DFT results

* UBi$_{2}$O$_{6}$ (P-3m1), biaxially strained by +1% in the (0001) plane: DSH computed smallest valence-to-conduction band gap at the same k-point 3.766 eV
* C$_{10}$H$_{8}$Br$_{2}$F$_{2}$N$_{2}$Pd (P-1), external pressure of 0.5 GPa: HSEsol computed smallest valence-to-conduction band gap at the same k-point 3.666 eV
* Na$_{2}$Bi$_{2}$O$_{2}$SSe (P4mm): GW (G0W0 from r2SCAN) computed smallest valence-to-conduction band gap at the same k-point 2.409 eV
* C$_{8}$H$_{6}$Se$_{2}$ (P2$_{1}$/c), external pressure of 1.5 GPa: HISS computed smallest valence-to-conduction band gap at the same k-point 3.424 eV
* Y2TaN3O (Immm): DFT-PBEsol (remark: doubtful: the gap is so narrow that the bands may be crossed or inverted) computed smallest valence-to-conduction band gap at the same k-point 0.098 eV
* SnS$_{2}$O$_{8}$ (C2/m), external pressure of 2 GPa: evGW0@r2SCAN computed smallest valence-to-conduction band gap at the same k-point 6.357 eV
* SrPtO$_{3}$ (Imma): BLYP computed smallest valence-to-conduction band gap at the same k-point 0.252 eV
* C$_{18}$H$_{24}$N$_{2}$O$_{4}$ (P-1), external pressure of 2 GPa: AK13 computed smallest valence-to-conduction band gap at the same k-point 1.147 eV
* orthorhombic plumbous chloride, shear strain of +0.75% between the [010] and [100] directions: hybrid DFT (HSE06) computed smallest valence-to-conduction band gap at the same k-point 5.047 eV, m$_{h}$* (harmonic average over directions) 1.673 m₀ [lab value: PbCl2 (Pnma): band gap 4.86 eV (probably a direct gap, at an unstated temperature, from optical spectra, on microcrystals embedded in NaCl)]
* SiO2 (P21), +4.5% shear strain between [100] and [010]: hybrid DFT (HSE06) computed smallest valence-to-conduction band gap at the same k-point 7.408 eV, m$_{h}$* (harmonic average over directions) 2.087 m₀, strain energy 2.516 meV per atom, shear stress τ 1.158 GPa [lab value: unstrained SiO2 (P42/mnm): optical gap 8.75 eV (single crystal, 290 K, optical absorption threshold)]
* Pb$_{4}$SSe$_{2}$Te (F222): hybrid DFT (HSE06) computed smallest valence-to-conduction band gap at the same k-point 0.533 eV
* KHS (Pmc21): GW (G0W0 from r2SCAN) computed smallest valence-to-conduction band gap at the same k-point 5.853 eV